DFT results

When GeSiO4 [P21, no. 4] (+3% biaxial strain in the (001) plane, other dimensions held) is calculated with HSE06@PBE, the theoretical Eg (direct) is 6.220 eV.

We ran HSE06@PBE on B2Te3 [R-3c, no. 167] and found that its theoretical Eg (direct) is 0.970 eV.

We ran HSE06@PBE on Ge2As2Te5 [P-3m1, no. 164] (-0.75% uniaxial strain along [11-20]) and found that its theoretical Eg (direct) is 0.555 eV.

We ran DFT (r2SCAN) on HgBe3S2Se2 [Pmm2] (+2% biaxial strain in the (010) plane) and found that its theoretical Eg (direct) is 1.888 eV.

We ran HSE06@PBE on PbMgSe2 [P3m1, no. 156] and found that its theoretical Eg (direct) is 2.279 eV.

When BiAlO3 [R-3c] is calculated with DFT (PBE), the theoretical Eg (direct) is 2.706 eV.

When GaAlO3 [Cm] (+0.75% biaxial strain in the (001) plane) is calculated with DFT (PBE), the theoretical Eg (direct) is 3.274 eV. Experiment gives GaAlO3 (alloy, R-3c) a band gap of 6.45 eV (film, XPS energy-loss onset).

When TiNF [F-43m, no. 216] is calculated with hybrid DFT (HSE06), the theoretical Eg (direct) is 3.818 eV.

When InAlSb2 [P-4m2] (-2.25% biaxial strain in the (001) plane, other dimensions held) is calculated with HSE06@PBE, the theoretical Eg (direct) is 1.161 eV.

When Li2HOCl [Pnma] is calculated with HSE06@PBE, the theoretical Eg (direct) is 6.982 eV.

We ran rVV10 on Ge2Sc2Te5 [P-3m1] (+2% uniaxial strain along [1-100]) and found that its theoretical Eg (direct) is 0.745 eV.

We ran HSE03 on SrPbTi2O6 [P4/mmm] (+2% biaxial strain in the (001) plane) and found that its theoretical Eg (direct) is 3.119 eV.

We ran LAK on Sn3S2Se4 [P3m1, no. 156] and found that its theoretical Eg (direct) is 1.553 eV.

We ran HSE06@PBE on TaNbO5 [Pm] (-1% uniaxial strain along [100]) and found that its theoretical Eg (direct) is 4.288 eV.

We ran HSE06@PBE on RbAgAu6S4 [Cm, no. 8] (+2% uniaxial strain along [010]) and found that its theoretical Eg (direct) is 1.569 eV.

When GeSi7 [I-42m] is calculated with GW (G₀W₀@PBE), the theoretical Eg (direct) is 1.155 eV.

We ran PW91 on orthorhombic InS [Pnnm] (+4.5% shear strain between [100] and [001]) and found that its theoretical Eg (direct) is 1.564 eV. In experiments on unstrained InS (Pnnm), the smallest direct gap is 2.45 eV (single crystal, 290 K, electroreflectance).

We ran hybrid DFT (HSE06) on Pb2ZrTiO6 [P4/mmm, no. 123] and found that its theoretical Eg (direct) is 2.830 eV.

When GaAl2As3 [Imm2] (+3% biaxial strain in the (001) plane) is calculated with PBE+D3(BJ), the theoretical Eg (direct) is 0.985 eV.

We ran PW91+SOC on GaAs (+2% biaxial strain in the (110) plane, other dimensions held) (remark: doubtful: the gap is so narrow that the bands may be crossed or inverted) and found that its theoretical Eg (direct) is 0.041 eV. Measurements on unstrained GaAs (zincblende, F-43m) find a band gap of 1.42 eV (298 K).

When CaPb2Zr3O9 [Amm2, no. 38] is calculated with PBE0@PBE, the theoretical Eg (direct) is 5.179 eV.

When SnGeO2 [P4/nmm] (+1.5% biaxial strain in the (001) plane) is calculated with HSE06@PBE, the theoretical Eg (direct) is 2.607 eV.

When PbTiO2S [P4/mmm, no. 123] is calculated with DFT-LDA (remark: doubtful: the gap is so narrow that the bands may be crossed or inverted), the theoretical Eg (direct) is 0.161 eV.

When beta-CdH2O2 (+3% uniaxial strain along [11-20]) is calculated with HSE06@PBE, the theoretical Eg (direct) is 3.691 eV.